Computed values

At the rigid-ion Morse (force field) level, rock-salt barium oxide (Fm3̄m) shows a volume of 20.8 Å³ per atom.

At the MACE-MPA-0 (machine-learned potential) level, antiperovskite Mn₃PtN (Pm3̄m) (remark: not the ground state) shows a formation energy of -0.42 eV per atom.

At the TPSS level, TiS (titanium monosulfide) (Pnma) (on the lattice of TiSe) shows a density of states within about 0.4 eV of the Fermi level of 0.632 states/eV per atom.

At the RPA@r²SCAN level, HgAlSF (P3m1) shows a formation energy of -1.66 eV per atom.

At the r²SCAN+D3(BJ) level, Ba₂LuO₃Br (P4/nmm) (remark: without LO-TO splitting) shows a highest zone-center phonon frequency of 591 cm⁻¹.

At the SevenNet-0 (machine-learned potential) level, LaAgAs (P-6m2) shows a formation energy of -0.91 eV per atom.

According to PET-OMat-S (machine-learned potential), MgHg₄S₃Te₂ (I4̄m2) has an elastic constant C44 of 18.59 GPa, a Poisson's ratio (Hill average) of 0.352, a longitudinal speed of sound in a polycrystal of 3.063 km/s, a transverse speed of sound in a polycrystal of 1.463 km/s and an elastic Debye temperature of 157.3 K.

At the MACE-MPA-0 (machine-learned potential) level, Sr₂IrCu (R3m) shows a bulk modulus of 25 GPa.

At the r²SCAN+SOC level, CaMn2P2 (P-3m1) (+1.5% uniaxial strain along [0001], other dimensions held) shows a density of states within about 0.2 eV of the Fermi level of 0.718 states/eV per atom, a largest spin moment on one atom of 3.081 μB and a largest orbital moment on one atom, in size of 0.005 μB. When unstrained CaMn2P2 (P-3m1) is measured, the ordered moment is 4.2 μB (single crystal, for Mn, 6 K, single-crystal neutron diffraction).

According to LDA, GaTaO₄ (gallium tantalate) (Cmmm) has a theoretical smallest direct gap of 1.687 eV.

According to HSE06, CdAl₂O₄ (cadmium aluminate) (P4̄2m) has a lowest optical phonon at the zone centre (negative if imaginary) of 115.0 cm⁻¹.

According to r²SCAN+rVV10, Hf₃ZrCl₈ (R3m) has a hole mass (harmonic mean over directions) of 0.587 m_e.

According to r²SCAN+rVV10, ZrPt₂S₂Te₄ (P3m1) (+2.25% biaxial strain in the (0001) plane) has a lattice constant a of 3.929 Å, a lattice constant c of 16.58 Å, a density of 7.912 g/cm³, a mean distance to the nearest neighbour of 2.687 Å, a shortest distance from Zr to its first shell of neighbours of 2.893 Å and a longest distance from Zr to its first shell of neighbours of 2.898 Å.

At the r²SCAN+SOC level, MgPdInSn (P3m1) shows a formation energy of -0.36 eV per atom.

At the HSE06 level, CaAuHg₃ (I4mm) shows a lowest optical phonon at the zone centre (negative if imaginary) of 32.77 cm⁻¹.

According to r²SCAN+D3(BJ), SrCd₂As₂O₈ (R3̄) has a volume of 12.6 Å³ per atom.

At the r²SCAN+D3(BJ)-ATM level, Mg4SnGeO8 (F-43m) shows a hole mass (harmonic mean over directions) of 0.913 m_e.

At the PBEsol level, Au3Hg2In3Te8 (P-4) (on the lattice of Ag3Hg2In3Te8) (remark: without LO-TO splitting) shows a highest zone-center phonon frequency of 161 cm⁻¹.

According to PET-OMat-S (machine-learned potential), YIr2Zn (R3m) has a volume of 19.2 Å³ per atom.

At the r2SCAN level, Ti6PdCu (Pm-3) shows a volume of 15.8 Å³ per atom.

At the DD-r²SCANH level, GeSiC2 (P-4m2) shows a theoretical band gap of 2.55 eV.

At the PET-OMat-S (machine-learned potential) level, ZrMoSi2 (P21/m) (remark: doubtful: it relaxed to a cell whose proportions differ from the given one's by over 8%; without LO-TO splitting) shows a highest zone-center phonon frequency of 423 cm⁻¹.

At the PET-OMat-S (machine-learned potential) level, Ga₂AlP₃ (I4̄m2) (+3% biaxial strain in the (001) plane) shows a volume of 21.5 Å³ per atom.

According to PBEsol+DMFT, VCl₂ (vanadium(II) chloride) (C2/m) (+4.5% shear strain between [010] and [001]) has a largest lasting moment of a d shell in the paramagnet of 2.964 μB and a largest instantaneous moment of a d shell of 3.044 μB.